Calculated properties

| crystal | symmetry | experiment | method | volume [Å^3/atom] |
|---|---|---|---|---|
| TiO2 | P3_121, #152 | TiO2 (P42/mnm): volume 10.39 Å³/atom (diffraction) | MACE-MPA-0 (machine-learned potential) | 19.7 |